Compound  Space group  Case  experimental value  Functional  Volume [Å³/atom]
GaIn4AsSb4  R3m  [0001] axis strained uniaxially by +0.5%  -  PET-OMAD-S (machine-learned potential)  32.3
Sr2Hg2InGa5  C2  -  -  r2SCAN  23.2
IrNiCu3Al5  P4mm  -  -  r2SCAN  12.8
ilmenite-type zinc metagermanate  R-3  -  -  HSE06  9.9
Cd3MgO  Pm-3m  -  -  r2SCAN  20.0
SrMnSb2  P4/nmm  -  -  PET-OMat-S (machine-learned potential)  27.5
SiGe  P3m1  -  -  r2SCAN+rVV10  21.1
RuNi3Cu3Al  R3m  -  -  PBEsol  11.5
Mg4Sc5Ni  P4/mmm  [001] axis strained uniaxially by -1%  -  vdW-DF-C09  21.2
Zn3SnSi2O8  C2/m  -  -  PBEsol  12.5
NbRh2Co  P4/mmm  -  -  HSE06  13.4
Pb2ZrSnO6  Pmm2  -1% biaxial strain in the (001) plane  -  r2SCAN  14.0
In2NiAu3Sn3  P3m1  -  -  PET-OMat-S (machine-learned potential)  23.5
La2Co4MgZn  Amm2  -  -  PET-OMat-S (machine-learned potential)  19.9
SiHBr3  P63  pressure: 8 GPa  -  PET-OMAD-S+D3(BJ) (machine-learned potential)  19.4
Zr2Co2Ni  Immm  +1.6% biaxial strain in the (001) plane  -  PBEsol  14.8
Cu3InO6  Cmmm  -  -  MACE-MPA-0 (machine-learned potential)  10.9
cubic perovskite cadmium metatitanate  Pm-3m  -  volume = 10.55 Å³/atom (diffraction)  r2SCAN  11.4
LiPtNiGa  F-43m  -  -  TM  12.2
SrCaHf2O6  P4/mmm  -  -  r2SCAN  13.7
C12H4I4O2S4  P-1  at 4 GPa  C12H4I4O2S4 (P-1) at ambient pressure: volume = 17.76 Å³/atom (300 K, diffraction)  r2SCAN+rVV10  14.2
Au3Cu  P63/mmc  -  Au3Cu (Pm-3m): volume = 15.58 Å³/atom (diffraction)  PBEsol  15.7
Ba3Au2Zn2P4  P-3m1  -2% isotropic strain within the (0001) plane  -  r2SCAN  23.7
Rb2GeClBr3  Immm  -  -  r2SCAN  35.0
Sn2CuTe2F2  P-4m2  -  -  SevenNet-l3i5 (machine-learned potential)  22.1
MoW  P4/nmm  -  -  EAM (force field)  15.8
In2O3  Pbcn  -  In2O3 (R-3c): volume = 12.61 Å³/atom (diffraction)  r2SCAN  12.4
M'-lutetium orthotantalate  P2/c  +1% isotropic strain within the (100) plane  unstrained LuTaO4 (P2/c): volume = 11.92 Å³/atom (diffraction)  PBEsol  12.0
TiRhPtCu  Pmmm  pressure: 4.5 GPa  -  PBEsol  13.3
niobium(IV) sulfide  P63/mmc  [11-20] axis strained uniaxially by -1%  -  rVV10  19.6
LaCu2BiO2Te2  Cm  -  -  r2SCAN  20.0
lutetium oxide iodide  P4/nmm  -  volume = 22.80 Å³/atom (293 K, diffraction)  LDA+U  21.3